r²SCAN+rVV10 run on IrNiCuAl (F-43m) finished: energy of formation = -0.40 eV per atom
N12 run on NiSbSn (F4̄3m) (remark: without LO-TO splitting) finished: top optical phonon = 144 cm⁻¹
HSE06 run on AlGa₃N₄ (Amm2) finished: volume = 11.6 Å³ per atom
optPBE-vdW run on MnAl (manganese aluminum) (Pm3̄m), +1.6% biaxial strain in the (110) plane, other dimensions held finished: net moment = 0.94 μB per atom
PBEsol run on GaLaPdSn (R3m) finished: elastic constant C13 = 57.29 GPa, elastic constant C33 = 95.38 GPa, elastic constant C44 = 50.09 GPa, Drude plasma energy (mean over directions) = 4.071 eV, Drude plasma energy (in the basal plane) = 4.335 eV, Drude plasma energy (along c) = 3.485 eV
B3PW91 run on TaIrCuAl (F-43m) finished: volume = 14.6 Å³ per atom
PBEsol run on LaTeO3F (P-1), +0.5% uniaxial strain along [100] finished: theoretical band gap = 3.54 eV
r²SCAN+D3(BJ) run on SiO2 (C2221), +1.5% uniaxial strain along [001] finished: volume = 14.6 Å³ per atom [measured: unstrained SiO2 (C2221): volume 15.08 Å³/atom (diffraction)]
PBEsol run on AlMg₃Y₃Zn₂ (P6̄2m) finished: volume = 22.4 Å³ per atom
TASK run on STe₅Zn₆ (Cm) finished: theoretical band gap = 1.97 eV
AFQMC run on H₆Li₂O₃S (Amm2) finished: cohesive energy = 3.550 eV/atom
PBEsol run on MoNi₂ (P6/mmm) finished: elastic constant C13 = 129.8 GPa, elastic constant C33 = 529.1 GPa, elastic constant C44 = 73.09 GPa, Poisson's ratio (Hill average) = 0.318, longitudinal speed of sound in a polycrystal = 6.393 km/s, transverse speed of sound in a polycrystal = 3.304 km/s
PBEsol run on Y2LuAuZn2 (P-3m1) finished: bulk modulus = 80 GPa
PET-MAD-S 1.6 (machine-learned potential) run on AgInTe2 (R3m) finished: elastic Debye temperature = 133.9 K [measured: AgInTe2 (I-42d): Debye temperature 156 K (calorimetric, low-temperature heat capacity)]
SCAN run on Ge₄Mo₃Si₂ (C222) (remark: doubtful: it includes the strain energy of another functional's geometry) finished: energy of formation = -0.22 eV per atom
HSE06 run on CaGa₆Ni (P4/mmm) finished: theoretical band gap = 0.00 eV
PBEsol run on AgO₂Sr (P4/mmm) (remark: without LO-TO splitting) finished: top optical phonon = 564 cm⁻¹
HSE12s run on AsGaMo (P4/nmm), on the lattice of TaGaAs finished: density of states within about 0.2 eV of the Fermi level = 0.067 states/eV per atom
mBEEF run on Cu₄ErIn (F4̄3m), on the lattice of ErAuCu4 finished: density of states within about 0.2 eV of the Fermi level = 0.985 states/eV per atom, spin polarisation near the Fermi level = -87.62 %, largest spin moment on one atom = 2.620 μB
r2SCAN run on Y₂Te₃ (yttrium(III) telluride) (R3̄c) (remark: without LO-TO splitting) finished: top optical phonon = 184 cm⁻¹
PBEsol run on In₂Na₂S₃Te (C2) finished: mean electron mass = 0.24 electron masses
HSE06+D3 run on LiBO2 (C2/c) finished: volume = 9.6 Å³ per atom [measured: LiBO2 (P21/c): volume 9.26 Å³/atom (diffraction)]
r2SCAN run on Pb₂SnSrTe₄ (P4/mmm) finished: lowest optical phonon at the zone centre (negative if imaginary) = -50.13 cm⁻¹
r2SCAN run on Mg2CoO3 (P-3m1) finished: net moment = 0.50 μB per atom
PET-OMAD-S (machine-learned potential) run on Rb2ZnGeSe4 (I-42m) finished: lowest optical phonon at the zone centre (negative if imaginary) = 53.57 cm⁻¹
HSE06 run on CdIn₂O₆Sn (R3̄) (remark: doubtful) finished: hole mass (harmonic mean over directions) = 1.640 m_e
PBEsol+SOC run on AcBrS (P4/nmm), +2.4% uniaxial strain along [001] finished: theoretical band gap = 3.06 eV
PBEsol run on AgAsS₄Zn (I4̄) finished: theoretical smallest direct gap = 1.497 eV
MS-PBEl run on CoGeMn₂ (F4̄3m), +1.5% uniaxial strain along [001] finished: density of states within about 0.2 eV of the Fermi level = 1.079 states/eV per atom, mean Fermi velocity = 2.507 10⁵ m/s, spin polarisation near the Fermi level = -54.47 %, largest spin moment on one atom = 3.324 μB, energy relative to the unstrained cell = 0.066 meV/atom, uniaxial stress, positive in tension = -0.601 GPa
PET-OMAD-S+D3(BJ) (machine-learned potential) run on Ga₄S₂SeTe (Cm), +1% biaxial strain in the (100) plane (remark: without LO-TO splitting) finished: top optical phonon = 333 cm⁻¹
HSE06 run on O₈SiSn₃ (Cmmm), on the lattice of Sn3GeO8 finished: theoretical band gap = 2.75 eV
PBEsol run on antifluorite distrontium silicide, -0.8% biaxial strain in the (001) plane finished: energy relative to the unstrained cell = 1.397 meV/atom, mean in-plane stress, positive in tension = -0.615 GPa